Formula & Symmetry & System & Functional & Result & expt. \\
\hline
double perovskite LiLa2RuO6 & - & +2.4% biaxial strain in the (001) plane & HSE06 hybrid DFT & largest spin moment on one atom 2.136 μB; median energy of the optical transitions 8.341 eV & unstrained LiLa2RuO6 (P21/c): ordered moment 2.2 μB (powder, for Ru, neutron diffraction) \\
C12H12Br2Cl2CuN2 & P-1 & +3% biaxial strain in the (001) plane & rVV10 & largest spin moment on one atom 0.475 μB & - \\